First-principles data

With HSE03, we obtain for SrAl(11-20) surface (R-3m) (11.2 Å slab) a calculated band gap E_g of 0.0 eV.
With HISS, we obtain for a 2D slab of CdMn2Br6 (P-31m) (2 ML) a calculated band gap E_g of 4.8 eV.
With r2SCAN, we obtain for LaRu2In2B (P4/mmm) a calculated band gap E_g of 0.0 eV.
With HSE06, we obtain for a (110)-cut slab of PdNi4 (≈9-Å-thick layer, film plane {100} in the underlying cubic frame, outermost Pd exchanged for Fe) a calculated band gap E_g of 0.0 eV.
Calculations on LaSe2 (P21/c) with vdW-DF-cx yield a calculated band gap E_g of 0.2 eV. Experiment gives LaSe2 (P21/c) a band gap of 1.06 eV (film, optical transmission).
Calculations on Bi2SbTe(10-10) surface (R-3m) (8.0 Å slab) with HISS yield a calculated band gap E_g of 0.0 eV.
With HISS+SOC, we obtain for ordered InAs0.2Sb0.8(0 1 0) surface (Cm) (4.6 Å slab) a calculated band gap E_g of 1.8 eV.
Calculations on Ga3As2N (Cmc21) with HSE06 yield a calculated band gap E_g of 1.6 eV.
Calculations on the (100) surface of Zr2Co2Sn (P4/mbm) (10.6 Å film) with SOGGA yield a calculated band gap E_g of 0.0 eV.
With TASK, we obtain for BaCdS2(0 0 1) surface (Pnma) (20.7 Å slab) a calculated band gap E_g of 2.7 eV.
Calculations on CaTaNO2(1 0 0) surface (I4/mcm) (8.1 Å slab) with r2SCAN yield a calculated band gap E_g of 2.0 eV. Experiment gives bulk CaTaNO2 (perovskite, Pnma) a band gap of 2.4 eV.
Calculations on MgCd2S3(1 0 0) surface (Cmc21) (18.4 Å slab) with HSE06 yield a calculated band gap E_g of 3.1 eV.
With PBEsol, we obtain for a (110) film of TiTaMoIr (about 9 Å thick, with Co for the outermost Ir) a calculated band gap E_g of 0.0 eV.
Calculations on TiNi2Ga (P4/mmm) with HSE12+SOC yield a calculated band gap E_g of 0.0 eV.
With HSE06, we obtain for MnRh2Ga(1 1 0) surface (Fm-3m) (4.2 Å slab) a calculated band gap E_g of 0.0 eV.
With HSE12, we obtain for a (010)-cut slab of SrSn2Se3 (~11 Å thick, indexed on the ordered crystal's axes) a calculated band gap E_g of 1.4 eV.